Computed values

- tetragonal RuNi₂Al₃ (#123): r²SCAN V/N 12.3 Å3/atom
- orthorhombic Mg₃Zn₂Se₂Te₃ (#44): mBJ electron effective mass 0.24 m_0
- trigonal CaSr₂As₂ (#164): LDA electron effective mass 0.39 m_0
- Al4CO4 (Cmc21), +1% biaxial strain in the (001) plane, other dimensions held: GGA-PBEsol static dielectric constant ε0 6.4
- B2 nickel monoaluminide, uniaxial [110] strain of +2%, laterally clamped: GGA-PBEsol lowest Γ-point phonon frequency excluding acoustic modes (imaginary reported as negative) 277.6 cm⁻¹
- rhombohedral Cu₃AsSe₃S (#160): r²SCAN+D4 E_f -0.21 eV atom⁻¹
- LuSi2TaO8 (I-4), on the lattice of LaSi2TaO8: r²SCAN+rVV10 computed smallest direct gap 3.874 eV
- rhombohedral FrBiBr₆ (#148), +1.5% (11-20) biaxial strain: r²SCAN+rVV10 V/N 35.8 Å3/atom
- tetragonal Ti₃Mo₂Pt (#123), at 6 GPa: r²SCAN (remark: without LO-TO splitting) top zone-centre optical mode 312 cm⁻¹
- tetragonal CsLiCdS₂ (#119): GGA-PBEsol lowest Γ-point phonon frequency excluding acoustic modes (imaginary reported as negative) 50.92 cm⁻¹, average high-frequency dielectric constant 4.749, average lattice thermal conductivity at 300 K 1.328 W/m·K, phonon thermal conductivity perpendicular to the c-axis at 300 K 1.576 W/m·K, lattice thermal conductivity parallel to c (300 K) 0.831 W/m·K, κl,avg (300 K, no isotope scattering) 1.337 W/m·K
- trigonal W₂TiSiC₄ (#156): r²SCAN E_f 0.12 eV atom⁻¹
- rhombohedral scandium(III) selenide (Sc₂Se₃) (#167): LDA E_f -1.71 eV atom⁻¹
- tetragonal Rh₃IrAl₄ (#123): r²SCAN E_f -1.14 eV atom⁻¹
- tetragonal Sb₄GaNAs₄ (#82): AM05 E_f 0.23 eV atom⁻¹
- monoclinic Pt₂Cu₂AsPS₄ (#8), at 12 GPa: r²SCAN+SOC (remark: doubtful: the gap is so narrow that the bands may be crossed or inverted) computed energy band gap 0.08 eV
- orthorhombic Mg₂CuZnO₄ (#25): HSE (remark: doubtful: it includes the strain energy of another functional's geometry) E_f -1.74 eV atom⁻¹
- trigonal MgHg₂ZnTe₄ (#156), sheared by +1.12% between the [11-20] and [0001] axes: GGA-PBEsol E_strained − E_unstrained 0.145 meV per atom, shearing stress (τ) 0.128 GPa
- YScZn4 (C2/m): PET-OMat-S (machine-learned potential) lowest Γ-point phonon frequency excluding acoustic modes (imaginary reported as negative) 57.46 cm⁻¹
- tetragonal Rb₂Mg₂PSb (#99): GGA-PBEsol electron effective mass 0.17 m_0
- hexagonal RbCsSc₂S₄ (#187): GGA-PBEsol electron effective mass 0.57 m_0
- Heusler MnPd₂In, -1.5% (001) biaxial strain: HSE lowest Γ-point phonon frequency excluding acoustic modes (imaginary reported as negative) 98.82 cm⁻¹
- cubic InZrCu₄ (#216): r²SCAN mass density 8.754 g/cm^3, average nearest-neighbour interatomic distance 2.628 Å, lattice parameter a 7.042 Å, mean Zr-site bond distance (CN = 16) 2.951 Å
- orthorhombic AlB₂PAs₂ (#44), uniaxial strain ∥ [010]: +2%: GGA-PBEsol V/N 15.9 Å3/atom
- monoclinic BaSr₇Si₁₆ (#6): r²SCAN average distance from Ba to its 9 nearest neighbors 3.387 Å, average distance from Sr to its 9 nearest neighbors 3.358 Å
- trigonal SnSi₃ (#156), uniaxial strain ∥ [0001]: -3%: GW (G0W0@r²SCAN) (remark: doubtful) computed energy band gap 0.49 eV
- hexagonal HfNbCN (#187): r²SCAN e-ph resistivity at 300 K (I ∥ ab) 35.00 micro-ohm cm, phonon contribution to the c-axis resistivity at 300 K 36.66 micro-ohm cm, electron-phonon coupling strength λ 0.262, conduction-electron mean free path at 300 K 10.93 nm
- cubic Hf₈CN (#225), fixed Ti₈CN cell: LDA computed energy band gap 0.00 eV
- orthorhombic calcium carbonate (CaCO₃) (#44): SevenNet-0 (machine-learned potential) V/N 12.4 Å3/atom [measured: CaCO3 (R-3c): volume 12.25 Å³/atom (297 K, diffraction)]
- YLaPdCu (F-43m): GGA-PBEsol ΘD (elastic) 206.2 K
- orthorhombic VMnIrNi (#47), uniaxial strain ∥ [100]: -1%: r²SCAN (remark: doubtful) V/N 12.7 Å3/atom
- rhombohedral ScAlN₂ (#166): PET-OMAD-S (machine-learned potential) V/N 9.7 Å3/atom
- tetragonal Mg₂SeS (#115), superlattice with a 3 + 3 repeat: HSE computed energy band gap 3.86 eV